Compound & Space group & System & Theory & Remark & V/N [Å3/atom] & observed \\
\hline
GeN₈Si₅ & Pm, no. 6 & -2% isotropic strain within the (001) plane & MACE-MPA-0+D3(BJ) (machine-learned potential) & - & 10.5 & - \\
infinite-layer SrFeO2 & P4/mmm & no spin & PBE+U & doubtful: the cell isn't fully relaxed & 13.3 & SrFeO2 (P4/mmm): volume = 13.84 Å³/atom (diffraction) \\
AsBa₄BiO₁₂Sb₂ & I4/mmm, no. 139 & +1% [001] uniaxial strain & PET-MAD-S 1.6 (machine-learned potential) & - & 15.0 & - \\
ScPb2SbO6 & Imm2 & -2.4% biaxial strain in the (100) plane & PET-MAD-S 1.6 (machine-learned potential) & - & 13.2 & - \\
Fe₂MnPt & P3m1, no. 156 & - & PBE & doubtful & 12.8 & - \\
CrB-type GeY & Cmcm, no. 63 & - & PBEsol & - & 22.5 & - \\
SnC & P63mc & - & PBE & - & 16.4 & - \\
CrN₂Zr & P3̄m1, no. 164 & - & PET-OMat-S (machine-learned potential) & not the ground state & 10.9 & - \\